r²SCANh run on tetragonal Pb2ZrTiO6 in I4mm, #107 finished: atomic volume = 13.5 Å3/atom
r²SCAN+rVV10 run on rhombohedral CaTiO3 in R-3, #148 finished: atomic volume = 12.0 Å3/atom [expt.: CaTiO3 (Pnma): volume = 11.18 Å³/atom (diffraction)]